DFT results

Within PET-OMat-S (machine-learned potential), rhombohedral Ti$_2$W$_2$C$_3$ [No. 166] is found to have a cell volume per atom of 11.6 Å³/atom.
tetragonal Cu$_2$ZnO$_4$ [No. 88] (under biaxial strain of +1.2% in the (001) plane) was studied in GGA-PBEsol, where its cell volume per atom equals 9.8 Å³/atom.
Ba4BiTe2I [I4/mmm] was studied in LAK, where its cell volume per atom equals 46.9 Å³/atom.
rhombohedral Ba$_2$BiCl [No. 166] was studied in r2SCAN+rVV10, where its cell volume per atom equals 39.5 Å³/atom.
HfOBr2 [R3m] (at 0.5 GPa) was studied in rev-vdW-DF2, where its cell volume per atom equals 20.4 Å³/atom.
Within MACE-MPA-0 (machine-learned potential), orthorhombic CuC$_2$N$_3$ [No. 62] (P = 4 GPa) is found to have a cell volume per atom of 12.2 Å³/atom.
Within GGA-PBEsol, chalcopyrite CdSnAs$_2$ (under biaxial strain of +1.5% in the (110) plane) is found to have a cell volume per atom of 28.5 Å³/atom.
As measured, Al (Fm-3m) has a volume of 16.60 Å³/atom (diffraction). Within HSE, hcp Al [No. 194] is found to have a cell volume per atom of 16.4 Å³/atom.
Measurements on unstrained V3Sn (Pm-3n) find a volume of 15.39 Å³/atom (diffraction). A15 V3Sn [Pm-3n] (-1.2% uniaxial strain along [111]) was studied in BEEF-vdW, where its cell volume per atom equals 15.3 Å³/atom.
Within HSE, Pb2ZnF6 [I4/mmm] is found to have a cell volume per atom of 14.2 Å³/atom.
Within MACE-MPA-0 (machine-learned potential), FeCo2B [Pnma] (-0.5% biaxial strain in the (100) plane) is found to have a cell volume per atom of 9.5 Å³/atom.
Within MACE-MPA-0 (machine-learned potential), tetragonal MoPd$_8$ [No. 139] (under biaxial strain of -0.75% in the (001) plane) is found to have a cell volume per atom of 15.3 Å³/atom.
Bi4Sn3O12 [I4/mmm] was studied in rev-vdW-DF2, where its cell volume per atom equals 13.9 Å³/atom.
rhombohedral Ti$_4$SiC$_2$N$_3$ [No. 160] was studied in r²SCAN, where its cell volume per atom equals 9.5 Å³/atom.
IrNi5Cu4 [P4/mmm] was studied in PET-OMat-S (machine-learned potential), where its cell volume per atom equals 11.6 Å³/atom.
Within GGA-PBEsol, trigonal CdZnSe$_2$ [No. 156] is found to have a cell volume per atom of 25.3 Å³/atom.
trigonal In$_3$Al$_3$As$_2$Sb$_4$ [No. 156] was studied in LDA, where its cell volume per atom equals 28.7 Å³/atom.
Within r2SCAN+rVV10, orthorhombic CdPbMg$_2$O$_4$ [No. 25] is found to have a cell volume per atom of 16.0 Å³/atom.
tetragonal C$_2$ZnN$_2$ [No. 122] (P = 12 GPa) was studied in rVV10, where its cell volume per atom equals 12.6 Å³/atom.
Within r²SCAN, HfMn2As2 [I4/mmm] is found to have a cell volume per atom of 14.8 Å³/atom.
tetragonal Y$_4$RuNi$_3$ [No. 139] was studied in GGA-PBEsol, where its cell volume per atom equals 18.6 Å³/atom.
trigonal Ga$_5$Al$_3$TeSe$_7$ [No. 156] (P = 6 GPa) was studied in PET-OMAD-S+D3(BJ) (machine-learned potential), where its cell volume per atom equals 21.1 Å³/atom.
tetragonal RhPt$_5$ [No. 123] (under biaxial strain of +4.5% in the (001) plane) was studied in PET-OMat-S (machine-learned potential), where its cell volume per atom equals 15.6 Å³/atom.
Zn3HgS4 [Pmm2] was studied in r²SCAN, where its cell volume per atom equals 21.0 Å³/atom.
Cu3IrIn8 [Pm-3m] was studied in BEEF-vdW, where its cell volume per atom equals 22.7 Å³/atom.
orthorhombic Sr$_2$ZnPBi [No. 36] (P = 4 GPa) was studied in PBEsol+D3, where its cell volume per atom equals 25.4 Å³/atom.
Within MACE-MPA-0 (machine-learned potential), Ni2Ge3Si [Aem2] (at 4.5 GPa) is found to have a cell volume per atom of 14.3 Å³/atom.
Within HSE, zinc-blende SiGe [F-43m] (-1.2% uniaxial strain along [001]) is found to have a cell volume per atom of 21.3 Å³/atom.
rhombohedral Cd$_2$Zn$_3$S$_3$Se$_2$ [No. 160] (uniaxial strain ε = +1.6% along [0001]) was studied in Stillinger-Weber (force field), where its cell volume per atom equals 23.2 Å³/atom.
ZnMg3S4 [P-43m] was studied in WC, where its cell volume per atom equals 25.3 Å³/atom.
tetragonal Ta$_4$Zr$_3$W [No. 123] was studied in PET-OMAD-S (machine-learned potential), where its cell volume per atom equals 18.8 Å³/atom.
Be3Zn3SeTe5 [P3m1] was studied in r²SCAN, where its cell volume per atom equals 24.7 Å³/atom.